r2SCAN+D3(BJ)-ATM run on vanadium dioxide in P2_1/c finished: calculated band gap E_g = 0.0 eV [measured: band gap 0.7 eV (monoclinic M1, approximate, insulating phase below 68 C)]
PET-OMAD-S (machine-learned potential) run on ordered Sn0.3Ge0.3Si0.4 in Imm2 (remark: without LO-TO splitting) finished: highest Γ-point phonon frequency = 361 cm^-1
PET-OMat-S (machine-learned potential) run on Sn6S3Se2Te in P2/m finished: bulk elastic modulus = 49 GPa
DFT (PBEsol) run on Al2Cu in P-3m1, biaxially strained by -1.2% in the (0001) plane finished: density of states within about 0.2 eV of the Fermi energy = 0.225 states/eV per atom, mean Fermi speed = 10.79 10⁵ m/s
SevenNet-0+D3(BJ) (machine-learned potential) run on Ba3ZrPb2O9 in P-3m1 finished: elastic stiffness coefficient c44 = 73.41 GPa
PET-OMat-S (machine-learned potential) run on In3BAs4 in Pm, uniaxial strain ∥ [010]: +4.5%, transverse dimensions constant finished: energy difference ΔE with respect to the unstrained lattice = 12.27 meV atom⁻¹, uniaxial stress (+ tensile, − compressive) = 3.378 GPa
DFT (PBE) run on ZrNb2PdSi4 in Pm (remark: doubtful: it includes the strain energy of another functional's geometry) finished: formation energy from the elements = -0.5 eV per atom
DFT (PBEsol) run on Sr2ZrNbO6 in P4/mmm finished: crystal density = 5.581 g cm⁻³, mean NN distance = 2.193 angstrom, lattice parameter a = 4.074 angstrom, c = 8.164 angstrom, average distance from the Zr site to its 6 nearest neighbors = 2.053 angstrom
r2SCAN+rVV10 run on ordered SnMoS3.5Se0.5 in Pm finished: density of states within about 0.4 eV of the Fermi energy = 0.323 states/eV per atom
DFT (r2SCAN) run on NaVO2 in C2/m finished: net magnetization = 0.0 μ_B/atom
PBE+D3(BJ) run on ordered Sb2S1.5Te1.5 in C2/m, biaxially strained by -0.75% in the (100) plane finished: maximum first-shell Sb–neighbour separation r_max = 3.057 angstrom, out-of-plane strain normal to (100) = 0.718 %
DFT (PBEsol) run on ZnAl2P2I2 in C2, biaxially strained by +2% in the (001) plane finished: calculated smallest valence-to-conduction band gap at the same k-point = 1.350 eV
DFT (PBEsol) run on Cs2LuAgI6 in Fm-3m finished: crystal density = 5.324 g cm⁻³, mean NN distance = 3.182 angstrom, lattice parameter a = 11.78 angstrom, average distance from the Cs site to its 12 nearest neighbors = 4.165 angstrom
DFT (PBE) run on AuCuAl2 in P-3m1 (remark: without LO-TO splitting) finished: highest Γ-point phonon frequency = 258 cm^-1
DFT (r2SCAN) run on PtPd3Ge2Si2 in Pm finished: density of states within about 0.2 eV of the Fermi energy = 0.232 states/eV per atom
DFT (LDA) run on ferroelectric lithium tantalate finished: cell volume per atom = 10 Å³ per atom [measured: volume 10.56 Å³/atom (diffraction)]
DFT (PBEsol) run on Sb10Te3 in R-3m, biaxially strained by -1.5% in the (0001) plane finished: out-of-plane strain normal to (0001) = 1.785 %
DFT (PBE) run on ReRh in P4/mmm, +2% uniaxial strain along [110] finished: lattice parameter a = 2.709 angstrom, c = 3.946 angstrom, crystal density = 16.59 g cm⁻³, mean NN distance = 2.709 angstrom, shortest Re nearest-neighbour distance = 2.709 angstrom, maximum first-shell Re–neighbour separation r_max = 2.769 angstrom
MS2 run on cubic BaFeO3 in Pm-3m (remark: doubtful: it includes the strain energy of another functional's geometry) finished: formation energy from the elements = -2.1 eV per atom
DFT (PBE) run on L1₁-ordered PtCu, biaxially strained by +1% in the (0001) plane finished: cell volume per atom = 14 Å³ per atom
optB88-vdW run on In2Al4N5Sb in P3m1 finished: density of states within about 0.4 eV of the Fermi energy = 0.113 states/eV per atom
PBE+D3(BJ) run on ordered Hf0.5Zr0.5SeTe in Pm, uniaxial strain ε = +1% along [010] finished: maximum first-shell Zr–neighbour separation r_max = 2.904 angstrom, avg. transverse strain ε_T = -0.179 %
r2SCANh run on BaCaTi2O6 in P4/mmm, -2% uniaxial strain along [001] finished: calculated smallest valence-to-conduction band gap at the same k-point = 3.201 eV
revPBE run on Rb2Mg8YLuSb8 in C2/m finished: effective mass of electrons = 0.26 m₀
DFT (PBE) run on WRuO4 in Cmmm, at 8 GPa finished: density of states within about 0.2 eV of the Fermi energy = 0.445 states/eV per atom
SCAN run on L1₂-ordered Pt3Ag finished: density of states within about 0.2 eV of the Fermi energy = 0.739 states/eV per atom
DFT (r2SCAN) run on TaVMoSi6 in P2, P = 1.5 GPa finished: density of states within about 0.2 eV of the Fermi energy = 0.372 states/eV per atom
PET-OMAD-S (machine-learned potential) run on dyscrasite (Ag3Sb) in Pmm2, biaxially strained by +1% in the (001) plane finished: energy difference ΔE with respect to the unstrained lattice = 0.885 meV atom⁻¹, mean biaxial stress (tension positive) = 0.738 GPa
DFT (PBEsol) run on ordered Ba0.5Ca0.5HfO3 in P4/mmm (remark: doubtful: it includes the strain energy of another functional's geometry) finished: formation energy from the elements = -3.3 eV per atom
DFT (PBEsol) run on nickel monosilicide in Pmmn finished: bulk elastic modulus = 188 GPa [measured: bulk modulus 162 GPa (powder, 300 K, diamond anvil cell XRD to 44 GPa)]
DFT (LDA) run on MnNiAg2 in P4/mmm finished: minimum optical phonon frequency ω_min at the Γ point (imaginary modes negative) = 124.8 cm^-1
DFT (LDA) run on TiVO4 in Cmmm, biaxially strained by +2% in the (001) plane finished: spin polarisation of the electronic states near the Fermi level = 91.70 %, maximum local spin moment = 0.879 Bohr magnetons